Crystal & Space group & System & lab value & Functional & Remark & Result \\
\hline
MoWSe6 & P4mm & - & - & PBE & doubtful & lattice constant c 6.729 Å \\
Cu3Zn & Pm-3m & - & - & PBE & - & mean Fermi velocity 10.28 10⁵ m/s \\
Nb$_2$Cu & P4/mmm, No. 123 & - & - & PET-OMat-S (machine-learned potential) & - & volume 18.3 Å³ per atom \\
HfTi$_3$Si$_8$ & Pmm2, No. 25 & - & - & PET-OMAD-S (machine-learned potential) & - & lowest optical phonon at the zone centre (negative if imaginary) 98.35 cm⁻¹ \\
HfZr3O8 & P-4m2 & -2.4% biaxial strain in the (001) plane & - & rSCAN & - & volume 10.8 Å³ per atom \\
Ca$_2$Ni$_9$O$_{13}$ & C2/m, No. 12 & - & - & PBE+U & - & volume 10.1 Å³ per atom \\
Hf$_2$Ti$_2$C$_3$N & R$\bar{3}$m, No. 166 & under biaxial strain of +2% in the (0001) plane & - & RPBE & - & density of states within about 0.2 eV of the Fermi level 0.157 states/eV per atom; energy relative to the unstrained cell 15.07 meV/atom; mean in-plane stress, positive in tension 10.12 GPa \\
TaNbRu$_6$ & P4/mmm, No. 123 & sheared by +3.6% between the [001] and [110] axes & - & PBEsol & - & density of states within about 0.2 eV of the Fermi level 1.135 states/eV per atom; energy relative to the unstrained cell 11.03 meV/atom; shear stress 6.780 GPa \\
ScGaN$_2$ & P3m1, No. 156 & under biaxial strain of +1% in the (11$\bar{2}$0) plane & - & BLYP & - & energy relative to the unstrained cell 2.005 meV/atom; mean in-plane stress, positive in tension 2.318 GPa \\
ZrHfS$_2$Se$_2$ & P$\bar{3}$m1, No. 164 & - & - & vdW-DF & - & volume 26.4 Å³ per atom \\
LiInAuSn & F$\bar{4}$3m, No. 216 & - & - & optB88-vdW & - & density of states within about 0.2 eV of the Fermi level 0.460 states/eV per atom; mean Fermi velocity 8.637 10⁵ m/s \\
Mg4SSeTe2 & P3m1 & - & - & PBEsol & - & calculated smallest direct gap 1.639 eV \\
delafossite copper(I) aluminate & R$\bar{3}$m, No. 166 & - & volume = 10.04 Å³/atom (diffraction) & LDA & - & volume 9.6 Å³ per atom \\
PtPdNi$_2$Ge$_4$ & Pm, No. 6 & sheared by +3% between the [100] and [010] axes & - & SevenNet-0 (machine-learned potential) & - & energy relative to the unstrained cell 1.833 meV/atom; shear stress 1.297 GPa \\
perovskite-type rubidium niobate & Amm2, No. 38 & ε$_{biax}$ = -4.5% in the (001) plane, all other strains zero & - & GW (G0W0@PBE) & - & calculated smallest direct gap 3.977 eV \\
SiC (carborundum) & P3m1, No. 156 & - & SiC (24-layer polytype, R3m): volume = 10.37 Å³/atom (diffraction) & Tersoff (force field) & - & volume 10.4 Å³ per atom \\